Computed values

## Ni5 Np1 (P6/mmm)
DFT (r2SCAN) results
largest atomic moment: 3.26 μB
magnetisation: 0.27 T
size of the spin polarisation at Fermi level: 59 %
lead of parallel spins over the best other order: 66 meV per magnetic atom

## YbCuSb (P63/mmc)
DFT (r2SCAN) results
formation energy: -0.78 eV per atom

## L1_2-Co$_{3}$Ta (Ta richness = 0)
VASP (PBEsol) results
mean surface energy: 3.08 J/m²
spread of the work function: 481 meV
mean surface stress: 2.17 N/m

## O4 P1 Pr3 Zn1 (P$\bar{3}$m1)
DFT (r2SCAN) results
density: 6.35 g/cm³

## Bi1 O2 Tl1 (I$\bar{4}$)
r2SCAN+rVV10 results
magnetic moment: 0.00 μB per atom

## MoS2, doped with 10^20.67 cm⁻³ Nb, grown at 1100 °C with anion share 0.9
Our DFT code (r2SCAN) results
log10 of the holes per cm³: 20.67
supersaturation: -0.174 eV

## 1 µm of GaAs, doped to 2e15 cm⁻³
VASP (mBJ) results
breakdown voltage: 33.3 V
electrons' ionisation threshold: 2.98 eV
electrons' drift velocity at breakdown: 0.499 10⁷ cm/s
field at which holes ionise 10⁴ times per cm: 0.341 MV/cm

## Ba1 C2 Ni1 (Amm2)
DFT (r2SCAN) results
volume: 15.8 Å³ per atom

## Cl12 Hg3 Na2 Pb1 (C2/m)
HSE06+D3 results
formation energy: -1.07 eV per atom

## β-MoB2 (R-3m)
DFT (r2SCAN) results
density: 7.13 g/cm³
energy above competing phases: -50 meV/atom
cohesive energy: 6.43 eV/atom
states at Fermi level: 0.31 per eV per atom
observed: density = 7.12 g/cm³ (rhomb); MoB2 (hexagonal, P6/mmm): cohesive energy = 6.55 eV per atom (atomization energy from thermochemical data at 298 K)

## Pu1 Rh1 (Cmcm)
DFT (r2SCAN) results
formation energy: -0.63 eV per atom

## I2 O2 Pb3 (C2/m)
r2SCAN+rVV10 results
volume: 27.9 Å³ per atom
observed: I2 O2 Pb3 (Pnma): volume = 28.44 Å³/atom (diffraction)

## Li2PdCl6 (C2)
r2SCAN+rVV10 results
formation energy: -1.27 eV per atom

## Na2 O6 Sn1 Te1 (P6$_{3}$22)
DFT (r2SCAN) results
formation energy: -1.68 eV per atom

## CuXeI (P21/c)
r2SCAN+D4 results
density: 4.79 g/cm³

## Si: the Si(001) surface with 1 N and 3 O added, structure 0b3842
Our DFT code (PBEsol) results
energy from the start: 0.24 eV